Computed values

SrSb (P63/mmc), gap: own, wavelength: 589, thickness: 500; r²SCAN; 589 nm birefringence 0.236
Na5PS4Br2 (Amm2); r2SCAN+rVV10; k²_max (thickness-shear mode) 72.9 %
Ca2(CN2)F2 (P21/m); PBE0; calculated band-gap energy 5.85 eV
InGeTe (P-3m1), temperature: 600, doping: 20; scattering in proportion to the density of states in r2SCAN with spin-orbit coupling; n-type Seebeck coefficient S (n = 10²⁰ cm⁻³, T = 600 K, scattering rate ∝ DOS) 6 μV/K; S (p = 10²⁰ cm⁻³, T = 600 K, τ⁻¹ ∝ DOS) 33 μV/K
ordered AsTe0.75S0.25 (C2/c); r2SCAN+rVV10; calculated band-gap energy 0.46 eV
L21 AlCu2Sc; r²SCAN; phonon-limited resistivity at 300 K along the most conductive direction (r2SCAN) 13.55 micro-ohm cm; ratio of the largest to the smallest principal resistivity calculated with r2SCAN 1; electrical resistivity due to phonon scattering at 77 K, calculated with Ziman's formula and the r2SCAN functional 2.18 micro-ohm cm; phonon-limited (1/ρ)(dρ/dT) at T = 300 K from r2SCAN 0.366 % per K; Drude relaxation time at 300 K (r2SCAN) 13.6 fs; ħω_p (r²SCAN) 5.16 eV
PbGe2Se3 (Cc); r2SCAN+rVV10; mean atomic volume 25.7 Å³ per atom
BiPbRh2 (P-6m2); GGA-PBEsol; logarithmic average phonon frequency ω_log 9.6 meV; λ × mean-squared phonon energy 56 meV²
Bi3CuRh3Li2 (P63/mcm); r2SCAN+rVV10; calculated density 10.81 g/cm³; signed distance to the hull of all other phases (positive above) 107 meV per atom; cohesive energy of the solid 3.81 eV per atom; DOS at the Fermi level 0.49 per eV per atom
LiTiIr2 (P4/mmm); r²SCAN; formation energy from the elements -0.70 eV per atom
Li3Hg (P63/mmc); GGA-PBE; mean atomic volume 17.9 Å³ per atom [lab value: Li3Hg (Fm-3m): volume 17.65 Å³/atom (diffraction)]
PbTeS3 (P212121); r²SCAN; mean atomic volume 28.1 Å³ per atom
ScBr3 (R-3); r2SCAN+rVV10; mean atomic volume 29.9 Å³ per atom
PbIO3F (Pca21); G0W0 from r2SCAN (with r2SCAN's spin-orbit coupling added); calculated Eg^dir (G0W0+SOC) 4.98 eV; calculated Eg,dir − Eg (G0W0+SOC) 0.03 eV
AgBa2PF2 (P63/mmc); BEEF-vdW; total magnetic moment per atom 0.00 μB per atom
Rh3K2S6 (P-31m); r²SCAN; total magnetic moment per atom 0.00 μB per atom
Be2Ir2Th (I4/mmm); GGA-PBEsol; total magnetic moment per atom 0.00 μB per atom
TiNbSbO6 (C2), gap: G0W0, wavelength: 589, thickness: 500; r2SCAN with independent particles and G0W0's gap, at 589 nm; refractive index at 589 nm (for photon energies below the direct gap) 2.39; birefringence at 589 nm (if below the direct band gap) 0.096
LuHI2 (R3m), temperature: 300, carriers: holes, doping: 19; r²SCAN; μh (AMSET, 300 K, second-best axis) 12 cm²/Vs; POP share of the total hole scattering rate at 300 K (pure crystal) 93 %; μh (p = 10¹⁹ cm⁻³, 300 K, AMSET) 19 cm²/Vs; AMSET-predicted p-type electrical conductivity at a carrier density of 10¹⁹ cm⁻³ and T = 300 K 31 S/cm; deformation potential E_def of the valence band 1.5 eV; ε∞ (AMSET input) 5.2
NaLiBr2 (Pmn21); r²SCAN; calculated density 2.80 g/cm³; signed distance to the hull of all other phases (positive above) 44 meV per atom; cohesive energy of the solid 3.06 eV per atom
Ru2La5 (C2/c); r²SCAN; calculated density 7.06 g/cm³; signed distance to the hull of all other phases (positive above) 6 meV per atom; cohesive energy of the solid 4.89 eV per atom; DOS at the Fermi level 0.95 per eV per atom
PbTlRh4Y2 (R-3m); r²SCAN; calculated density 11.20 g/cm³; signed distance to the hull of all other phases (positive above) 11 meV per atom; cohesive energy of the solid 4.95 eV per atom; DOS at the Fermi level 0.63 per eV per atom
CdNb2Ti (F-43m); r2SCAN+rVV10; calculated density 8.00 g/cm³; signed distance to the hull of all other phases (positive above) 186 meV per atom; cohesive energy of the solid 4.80 eV per atom; DOS at the Fermi level 1.16 per eV per atom
Tc3As7 (R3); r²SCAN; total magnetic moment per atom 0.00 μB per atom
LuTaW4 (F-43m); PBEsol with the coupling to phonons; linear specific heat coefficient 6.11 mJ/(mol K²)
W3O12B2 (Cm); HSE; calculated direct gap Eg^dir 3.78 eV; calculated E_gap with SO coupling 3.73 eV
WTeO5 (P21); HSE; calculated band-gap energy 3.42 eV
Ni3K2Te4 (Fmmm); r2SCAN, of the electrons alone, at long wavelengths; optical anisotropy Δn 0.348; index of refraction (n) 3.157
NiZr5Sb9 (P4/n); r²SCAN; electron group velocity at the Fermi surface 4.36 10⁵ m/s
BeCsCl3 (Amm2); r2SCAN+rVV10; mean atomic volume 25.2 Å³ per atom
Pd3Th2Ge4 (Cmcm); r²SCAN; mean atomic volume 19.5 Å³ per atom
TlRbCl2 (Fm-3m); r2SCAN+rVV10; static dielectric constant κ 16.2